Computed values

1. anatase TiO2 (I41/amd), -1% biaxial strain in the (100) plane: r2SCAN (remark: without LO-TO splitting) highest zone-center phonon frequency 661 cm-1; vs measured: unstrained TiO2 (anatase, I41/amd): highest zone-centre phonon = 639 cm⁻¹ (powder, Raman)